DFT results

When LaNiO2 (P4/mmm) is calculated with r²SCAN, the maximum local moment m_max is 0.97 μ_B, the saturation magnetization is 0.00 T, the spin polarization ratio at the Fermi energy (absolute value) is 0.0 % and the ferromagnetic stabilization energy relative to the lowest competing magnetic order is -76 meV per magnetic atom.

When LuCuSn (P63mc) is calculated with PBEsol, harmonic, the lowest non-acoustic phonon frequency at Γ using the PBEsol functional (negative values denote imaginary modes) is 93 1/cm, the PBEsol wavenumber of the highest mode at q = 0 with no LO-TO correction is 196 1/cm, the lowest phonon frequency at cell-doubling q-points (PBEsol, negative if imaginary) is 59 1/cm, the most negative imaginary-mode wavenumber calculated with the PBEsol functional (0 if none) is 0 1/cm, the ω_max (PBEsol phonons) is 200 1/cm and the ⟨ω_ph⟩ from PBEsol is 128 1/cm.

When NaZnP (Pnma) is calculated with HSE06, the magnetization M is 0.0 μB per atom.

When CsLa2CuSe4 (Cmcm) is calculated with HSE06, the theoretical minimum direct band gap is 1.91 eV.

We ran r2SCAN+rVV10 on PbSe2 (I4/mcm) and found that its calculated density is 7.56 g cm⁻³, its E_compound − E_competing phases is 31 meV atom⁻¹ and its cohesive energy per atom is 3.25 eV/atom.

We ran r2SCAN+rVV10 on LiSrBi2Br (P4/nmm) and found that its smallest principal plasma frequency ħω_p is 1.75 eV, its total solar absorptance of a smooth, flat surface is 26 %, its plasmonic figure of merit −ε′/ε″ at 633 nm is 1.76, its R at 633 nm is 69 %, its light transmittance τ_v of a layer of thickness 10 nm under daylight illumination is 58 % and its reflectance difference between polarizations at 633 nm is 64 points.

When Ba2MgMoN4 (P3121) is calculated with r²SCAN, the calculated density is 5.09 g cm⁻³, the E_compound − E_competing phases is -9 meV atom⁻¹ and the cohesive energy per atom is 4.89 eV/atom.

We ran r2SCAN+rVV10 on yttrium bromide (YBr3) (P63/m) and found that its theoretical bandgap is 3.4 eV.

We ran r²SCAN on Li2TlBi3F16 (P2) and found that its enthalpy of formation is -2.4 eV/atom.

We ran r²SCAN on HfTi2Sb (I-4) and found that its magnetization M is 0.0 μB per atom.

When Tc2AlSi2 (I4/mmm) is calculated with r²SCAN, the logarithmic moment ω_log of the Eliashberg spectral function at the r2SCAN level is 24.6 meV, the λ_L (clean limit, r2SCAN) is 64 nm, the ξ_0 (clean limit, r2SCAN) is 38 nm, the Fermi-surface variation of the superconducting energy gap Δ calculated with r2SCAN is 72 % and the r2SCAN product λ⟨ω²⟩ of EPC constant and mean square phonon frequency is 539 meV².

We ran r2SCAN, of the electrons alone, at long wavelengths on rubidium hexafluoroarsenate (RbAsF6) (R-3) and found that its refractive index n is 1.405 and its birefringence δ is 0.011.

When Zr3Te4 (P63/m) is calculated with r2SCAN+rVV10, the cell volume per atom is 30 A^3/atom.

We ran r²SCAN on Li2AgSb (F-43m) and found that its cell volume per atom is 18 A^3/atom. In experiments on it, the volume is 17.83 Å³/atom (diffraction).

We ran r²SCAN on YCo2B2 (I4/mmm) and found that its total solar absorptance of a smooth, flat surface is 48 %, its light transmittance τ_v of a layer of thickness 200 nm under daylight illumination is 0.0 % and its second-largest principal plasma energy ħω_p as a fraction of the largest is 0.77.

When potassium thiogallate (KGaS2) (I-42d) (gap: HSE06, wavelength: 1064, thickness: 500) is calculated with PBE with independent particles and HSE06's gap, at 1064 nm, the refractive index n at 1064 nm (below the direct band gap) is 2.15 and the optical birefringence at λ = 1064 nm (provided ħω is below the direct bandgap) is 0.110.

We ran PBE on Na2AuC6 (P-3m1) and found that its cell volume per atom is 16 A^3/atom.

When wurtzite-stannite Li2CdGeS4 is calculated with r²SCAN, the calculated density is 3.18 g cm⁻³, the E_compound − E_competing phases is -11 meV atom⁻¹ and the cohesive energy per atom is 3.49 eV/atom.

When LiCu2VS4 (P-42m) is calculated with r2SCAN+rVV10, the cell volume per atom is 21 A^3/atom.

When Hf3Rh5 (Pbam) is calculated with r²SCAN, the theoretical bandgap is 0.0 eV.

We ran r²SCAN on BaLa2SiN4 (I-42d) (remark: without LO-TO splitting) and found that its highest phonon wavenumber at q = 0 (without LO–TO splitting) is 681 1/cm.

We ran r2SCAN+rVV10 on TlPt2Se3 (P-3m1) and found that its wavenumber of the softest optical phonon is 54 1/cm, its frequency of the highest optical mode at the Γ point (LO–TO splitting included) is 227 1/cm and its frequency of Tl vibrating in phase with its periodic images is 63 1/cm.

We ran r2SCAN with independent particles and HSE06's gap, at 589 nm on B8S15 (Cm) and found that its optical birefringence at λ = 589 nm (provided ħω is below the direct bandgap) is 0.527 and its refractive index n at 589 nm (below the direct band gap) is 1.88.

We ran r²SCAN on lead(II) iodide (PbI2) (Pnma) and found that its ε_∞ is 6.31. In the lab, PbI2 (2H, P-3m1) shows an electronic permittivity of 6.1 (in the basal plane).

When CaMgRhH6 (F-43m) is calculated with r²SCAN, the cell volume per atom is 11 A^3/atom.

When LGSe (LiGaSe2) (Pna21) is calculated with r²SCAN, the cell volume per atom is 23 A^3/atom. As measured, it has a volume of 22.98 Å³/atom (diffraction).

When Ba(ClO2)2 (C2/m) is calculated with r2SCAN+rVV10, the enthalpy of formation is -1.0 eV/atom. Experiment gives Ba(ClO2)2 (phase not stated) a formation enthalpy of -662 kJ/mol, or -0.98 eV/atom (298.15 K).

We ran r2SCAN+rVV10 on KI3Br3 (P1) and found that its calculated density is 4.12 g cm⁻³, its E_compound − E_competing phases is 37 meV atom⁻¹ and its cohesive energy per atom is 1.98 eV/atom.

We ran G0W0 from r2SCAN, before the exciton on KBa2AgO4 (P4/mmm) and found that its theoretical fundamental gap from G0W0 without electron–hole interaction is 3.55 eV.

When cesium bromodiiodide (CsI2Br) (R3m) is calculated with G0W0 from r2SCAN, the theoretical difference between the direct and fundamental G0W0 band gaps without excitonic effects is 0.35 eV.

When Ba2Cu2Se (R-3m) is calculated with r²SCAN, the enthalpy of formation is -0.9 eV/atom.

When BiGaO3 (R3c) is calculated with PBEsol, the calculated density is 9.01 g cm⁻³.